DFT results

Rb<sub>2</sub>AgLaCl<sub>6</sub> (Fm-3m), -1.5% biaxial strain in the (110) plane
functional: r²SCAN
V/N: 32.0 Å³/atom

Cu<sub>2</sub>I<sub>4</sub>BrCl (Pm)
functional: GGA-PBEsol
V/N: 30.0 Å³/atom

Cs<sub>2</sub>TiClBr<sub>5</sub> (I4mm)
functional: GGA-PBEsol
V/N: 32.7 Å³/atom

Ca<sub>3</sub>Zn<sub>2</sub>CdS<sub>3</sub>Se<sub>3</sub> (Cm)
functional: MACE-MPA-0 (machine-learned potential)
V/N: 27.1 Å³/atom

RbLiH2Br2Cl2 (C2), +1.2% uniaxial strain along [010]
functional: SevenNet-0 (machine-learned potential)
V/N: 27.9 Å³/atom

Mg<sub>4</sub>Sn<sub>2</sub>S<sub>3</sub>Se<sub>3</sub> (Cm)
functional: MACE-MPA-0 (machine-learned potential)
V/N: 22.2 Å³/atom

LaYNi<sub>4</sub>Ga<sub>2</sub> (P-6m2)
functional: HSE
V/N: 17.2 Å³/atom

Ca<sub>2</sub>PbCl<sub>6</sub> (P-31m), -0.75% biaxial strain in the (0001) plane
functional: HSE06+D3
V/N: 29.7 Å³/atom

In<sub>3</sub>Al<sub>2</sub>P<sub>5</sub> (C2/m), +1.2% biaxial strain in the (001) plane
functional: PET-OMat-S (machine-learned potential)
V/N: 19.4 Å³/atom

C30H36Br2N2O4 (P-1), at 1.5 GPa
functional: rVV10
remark: doubtful: the cell isn't fully relaxed
V/N: 8.4 Å³/atom
lab value: C30H36Br2N2O4 (P-1) at ambient pressure: volume = 9.52 Å³/atom (153 K, diffraction)

MgSc<sub>2</sub>Ir (P4/mmm), -0.5% biaxial strain in the (110) plane
functional: r²SCAN
V/N: 20.4 Å³/atom

La<sub>4</sub>Bi<sub>3</sub>Te (P2/c)
functional: HSE
V/N: 35.8 Å³/atom

BaSrNi2Zn2Ge4 (C222), at 12 GPa
functional: r²SCAN
V/N: 17.2 Å³/atom

NiAg<sub>2</sub>Cu<sub>2</sub>Al<sub>5</sub> (Cm)
functional: r2SCAN+rVV10
V/N: 14.8 Å³/atom

BiIn<sub>2</sub>GaTe<sub>6</sub> (Cm)
functional: rev-vdW-DF2
V/N: 32.7 Å³/atom

CsPdO<sub>6</sub>Br (P312), +0.75% biaxial strain in the (11-20) plane
functional: r²SCAN
V/N: 16.7 Å³/atom

Ge<sub>2</sub>TeSe (P4/mmm), -1% uniaxial strain along [110]
functional: rev-vdW-DF2
V/N: 24.5 Å³/atom

NaCdF<sub>3</sub> (R3c)
functional: vdW-DF3-opt2
V/N: 14.4 Å³/atom

Hf<sub>5</sub>Ga<sub>2</sub>Si<sub>3</sub> (R-3m)
functional: GGA-PBEsol
V/N: 19.3 Å³/atom

Rb<sub>2</sub>TeO<sub>2</sub>F<sub>4</sub> (I4/m)
functional: GGA-PBEsol
remark: doubtful: two programs disagree under PBEsol
V/N: 19.2 Å³/atom

roquesite (copper indium disulfide), at 4.5 GPa
functional: r²SCAN
V/N: 20.1 Å³/atom
lab value: CuInS2 (I-42d) at ambient pressure: volume = 21.20 Å³/atom (diffraction)

Sn<sub>5</sub>Pb<sub>3</sub>Si<sub>2</sub> (Imm2), -3% biaxial strain in the (010) plane
functional: SevenNet-0 (machine-learned potential)
remark: doubtful: it relaxed to a cell whose proportions differ from the given one's by over 8%
V/N: 34.2 Å³/atom

ZrTiGe (P-62m), at 5 GPa
functional: PET-MAD-S 1.6 (machine-learned potential)
V/N: 18.0 Å³/atom

CoAuCuBi<sub>3</sub> (P-3m1), at 3 GPa
functional: r²SCAN
V/N: 21.1 Å³/atom

Al<sub>3</sub>NP<sub>2</sub> (P3m1)
functional: WC
V/N: 16.9 Å³/atom

CuAgSb<sub>2</sub>O<sub>4</sub> (Pmn2<sub>1</sub>)
functional: GGA-PBEsol
V/N: 14.2 Å³/atom

Cd<sub>2</sub>Hg<sub>3</sub>S<sub>2</sub>Se<sub>3</sub> (Cm)
functional: Stillinger-Weber (force field)
V/N: 26.7 Å³/atom

Lu3Ru2Al (P4/mmm), -1.2% biaxial strain in the (001) plane
functional: r²SCAN
V/N: 19.3 Å³/atom

Pd<sub>4</sub>NiCuGa<sub>2</sub> (P4/mmm)
functional: r²SCAN
V/N: 13.6 Å³/atom

Hf<sub>3</sub>Zr<sub>2</sub>MnGaSb<sub>2</sub> (Amm2), spins ferromagnetic
functional: HSE
V/N: 21.5 Å³/atom

Ru<sub>2</sub>Sn<sub>3</sub>Pb (Fmm2)
functional: GGA-PBEsol
V/N: 19.7 Å³/atom

HfZrTi<sub>2</sub>Si<sub>8</sub> (Pm), +0.8% biaxial strain in the (100) plane
functional: GGA-PBEsol
V/N: 15.2 Å³/atom